trigonal dineodymium triselenide (P-3m1); GGA-PBEsol; V/N 27.0 Å3/atom
orthorhombic iron monoantimonide (Cmcm), -2.4% biaxial strain in the (001) plane; GGA-PBEsol; V/N 16.3 Å3/atom
2H-tungsten(IV) selenide (P6_3/mmc); GFN1-xTB (tight binding); V/N 18.9 Å3/atom [lab value: volume = 20.15 Å³/atom (diffraction)]
D022 Pd3Nb, +1.2% biaxial strain in the (100) plane; GGA-PBEsol; V/N 15.1 Å3/atom [lab value: unstrained Pd3Nb (I4/mmm): volume = 15.01 Å³/atom (diffraction)]
Fe2VAs3 (Pm); GGA-PBE; V/N 14.3 Å3/atom
rutile (titanium(IV) oxide), +1% uniaxial strain along [001]; GGA-PBEsol; V/N 10.4 Å3/atom [lab value: unstrained TiO2 (P42/mnm): volume = 10.38 Å³/atom (diffraction)]
orthorhombic GeSb2Se2Te2 (Imm2), at 2 GPa; GGA-PBEsol; V/N 27.4 Å3/atom
cubic rubidium chloride (Pm-3m), +1% biaxial strain in the (110) plane; GGA-PBEsol; V/N 29.7 Å3/atom [lab value: unstrained RbCl (Fm-3m): volume = 35.63 Å³/atom (diffraction)]